Calculated properties

Q: What does r2SCAN give for Zr2TaIr3 in Immm?
A: The stiffness coefficient c11 is 285 GPa, the stiffness coefficient c12 is 205 GPa, the stiffness coefficient c13 is 157 GPa, the stiffness coefficient c22 is 329 GPa, the stiffness coefficient c23 is 167 GPa and the stiffness coefficient c33 is 337 GPa.

Task: estimate the r2SCAN+rVV10 result for C4H6S4 in P21/c.
Answer: stiffness coefficient c44 6.9 GPa, stiffness coefficient c55 4.7 GPa, stiffness coefficient c66 6.3 GPa, stiffness coefficient c15 0.4 GPa, stiffness coefficient c25 -2.3 GPa and stiffness coefficient c35 4.5 GPa

Q: What does r2SCAN give for ZrCo4Al8 in I4/mmm?
A: The stiffness coefficient c11 is 330 GPa, the stiffness coefficient c12 is 80.7 GPa, the stiffness coefficient c13 is 64.8 GPa, the stiffness coefficient c33 is 320 GPa, the stiffness coefficient c44 is 82.6 GPa and the stiffness coefficient c66 is 101 GPa.

Q: What does r2SCAN give for Mg2PtO4 in Imma?
A: The stiffness coefficient c44 is 76.6 GPa, the stiffness coefficient c55 is 68.8 GPa and the stiffness coefficient c66 is 45.0 GPa.

Task: estimate the r2SCAN+U result for MgAl2VO6 in P1.
Answer: stiffness coefficient c24 31.2 GPa, stiffness coefficient c25 -7.0 GPa, stiffness coefficient c26 -2.6 GPa, stiffness coefficient c34 12.2 GPa, stiffness coefficient c35 -2.6 GPa and stiffness coefficient c36 -1.1 GPa

Task: estimate the r2SCAN result for BaCa3Mg2 in P4/mmm.
Answer: stiffness coefficient c11 28.6 GPa, stiffness coefficient c12 12.1 GPa, stiffness coefficient c13 13.6 GPa, stiffness coefficient c33 30.7 GPa, stiffness coefficient c44 15.2 GPa and stiffness coefficient c66 16.2 GPa

Q: What does r2SCAN+U give for BaMnF5 in P212121?
A: The stiffness coefficient c11 is 49.6 GPa, the stiffness coefficient c12 is 38.3 GPa, the stiffness coefficient c13 is 28.5 GPa, the stiffness coefficient c22 is 71.7 GPa, the stiffness coefficient c23 is 41.0 GPa and the stiffness coefficient c33 is 116 GPa.

Task: estimate the r2SCAN result for wurtzite ZnS in P63mc.
Answer: stiffness coefficient c11 128 GPa, stiffness coefficient c12 58.8 GPa, stiffness coefficient c13 44.8 GPa, stiffness coefficient c33 152 GPa and stiffness coefficient c44 29.6 GPa
As measured, it has a C11 of 131.2 GPa, a C12 of 60 GPa (single crystal, ultrasonic), a C13 of 45 GPa (single crystal, ultrasonic), a C33 of 140 GPa (single crystal, ultrasonic) and a C44 of 28.6 GPa.

Task: estimate the r2SCAN+rVV10 result for Cs2KInSb2 in Ibam.
Answer: stiffness coefficient c44 4.2 GPa, stiffness coefficient c55 12.8 GPa and stiffness coefficient c66 4.7 GPa

Task: estimate the r2SCAN+rVV10 result for C12H12Cl3N2Sb in P-1.
Answer: stiffness coefficient c24 0.9 GPa, stiffness coefficient c25 -1.1 GPa, stiffness coefficient c26 16.1 GPa, stiffness coefficient c34 0.1 GPa, stiffness coefficient c35 -0.2 GPa and stiffness coefficient c36 -3.7 GPa

Task: estimate the r2SCAN+rVV10 result for C16H20CaO12P2 in P-1.
Answer: stiffness coefficient c45 1.0 GPa, stiffness coefficient c46 -0.5 GPa and stiffness coefficient c56 0.5 GPa

Task: estimate the r2SCAN result for Ti2Nb3Pd in P-1.
Answer: stiffness coefficient c11 214 GPa, stiffness coefficient c12 113 GPa, stiffness coefficient c13 125 GPa, stiffness coefficient c22 211 GPa, stiffness coefficient c23 123 GPa and stiffness coefficient c33 216 GPa

Task: estimate the r2SCAN+rVV10 result for SiSeS in C2/m.
Answer: stiffness coefficient c46 3.7 GPa

Task: estimate the r2SCAN result for Ti6Ge2Si in P-62m.
Answer: stiffness coefficient c11 266 GPa, stiffness coefficient c12 86.9 GPa, stiffness coefficient c13 99.6 GPa, stiffness coefficient c33 189 GPa and stiffness coefficient c44 97.6 GPa

Q: What does r2SCAN give for NiPtAl2 in Fm-3m?
A: The stiffness coefficient c11 is 217 GPa, the stiffness coefficient c12 is 178 GPa and the stiffness coefficient c44 is 106 GPa.

Task: estimate the r2SCAN result for Zr3CoNi2Al3 in P-62m.
Answer: stiffness coefficient c11 230 GPa, stiffness coefficient c12 86.2 GPa, stiffness coefficient c13 133 GPa, stiffness coefficient c33 176 GPa and stiffness coefficient c44 91.7 GPa

Q: What does r2SCAN give for ScRh3C in Pm-3m?
A: The stiffness coefficient c11 is 378 GPa, the stiffness coefficient c12 is 159 GPa and the stiffness coefficient c44 is 85.9 GPa.

Task: estimate the r2SCAN result for SrCaZnN2 in I4mm.
Answer: stiffness coefficient c11 139 GPa, stiffness coefficient c12 32.3 GPa, stiffness coefficient c13 43.8 GPa, stiffness coefficient c33 205 GPa, stiffness coefficient c44 25.0 GPa and stiffness coefficient c66 53.2 GPa

Q: What does r2SCAN give for Na2C3O2 in C2/c?
A: The stiffness coefficient c44 is 11.2 GPa, the stiffness coefficient c55 is 14.9 GPa, the stiffness coefficient c66 is 15.0 GPa, the stiffness coefficient c15 is 8.0 GPa, the stiffness coefficient c25 is 3.5 GPa and the stiffness coefficient c35 is 1.4 GPa.

Task: estimate the r2SCAN result for Cu3Se4 in C2/m.
Answer: stiffness coefficient c46 2.7 GPa

Task: estimate the r2SCAN result for ordered SrIn1.5Ga0.5 in Cm.
Answer: stiffness coefficient c11 77.3 GPa, stiffness coefficient c12 23.7 GPa, stiffness coefficient c13 17.8 GPa, stiffness coefficient c22 73.3 GPa, stiffness coefficient c23 28.6 GPa and stiffness coefficient c33 76.7 GPa

Q: What does r2SCAN give for RhPdGe2 in P21/m?
A: The stiffness coefficient c46 is -6.3 GPa.

Task: estimate the r2SCAN+rVV10 result for C3HAg2N3O3 in C2/c.
Answer: stiffness coefficient c44 13.6 GPa, stiffness coefficient c55 44.6 GPa, stiffness coefficient c66 33.1 GPa, stiffness coefficient c15 65.1 GPa, stiffness coefficient c25 28.7 GPa and stiffness coefficient c35 16.7 GPa

Q: What does r2SCAN give for K3CaHAs2O8 in C2/m?
A: The stiffness coefficient c11 is 107 GPa, the stiffness coefficient c12 is 29.3 GPa, the stiffness coefficient c13 is 36.1 GPa, the stiffness coefficient c22 is 105 GPa, the stiffness coefficient c23 is 20.6 GPa and the stiffness coefficient c33 is 94.8 GPa.